Calculated properties

CaPb3 (Pm-3m) | GGA-PBEsol | compression modulus 44 GPa
CdHgMgS₃ (Imm2, #44) | r²SCAN | static dielectric constant ε0 11.3
LiICl₂ (P6₃/mmc, #194) | GGA-PBEsol | mean atomic volume 26.4 Å³/atom
rhombohedral lanthanum aluminium oxide (R3̄c, #167), +1% strain applied along the [112̄0] axis | HSE06+BSE | refractive index at 589 nm including excitonic effects 2.160; vs expt.: unstrained LaAlO3 (R-3c): refractive index = 2 (at 1240 nm, spectroscopic ellipsometry)
NiGa₂S₄ (nickel thiogallate) (I4̄, #82) | MACE-MPA-0 (machine-learned potential) | enthalpy of formation -0.50 eV atom⁻¹
PNO2F6 (C2/m) | HSE06+D3(BJ) | lowest Γ-point phonon frequency excluding acoustic modes (imaginary reported as negative) 34.52 cm-1
cubic calcium zirconium trioxide | r²SCAN | calculated density 4.283 g/cc | mean nearest-neighbour (NN) spacing 2.226 Å | length of lattice vector a 4.112 Å | mean distance between the zirconium site and the 6 closest atoms 2.056 Å; vs expt.: a = 4.02 Å (diffraction); CaZrO3 (perovskite type, Pnma): density = 4.621 g/cm³ (X-ray cell volume)
CaCoPH (R-3m) | r²SCAN | mean atomic volume 14.4 Å³/atom
SbP₃O₄F₄ (P1, #1) | r2SCAN+D4 | electron effective mass 0.94 m_e
IrAgCs₂Cl₆ (Fm3̄m, #225) | vdW-DF3-opt2 (remark: without LO-TO splitting) | top zone-centre optical mode 320 cm-1
Cu2ZnGeTe4 (I-42m) | HSE | enthalpy of formation -0.31 eV atom⁻¹
SnZnCu₄ (F4̄3m, #216) | GGA-PBEsol | density of states within about 0.2 eV of the Fermi energy 0.213 states/eV per atom | Drude plasma energy ħω_p averaged over directions 5.785 eV | product of resistivity and electron mean free path, averaged over directions 14.08 10⁻¹⁶ Ω m²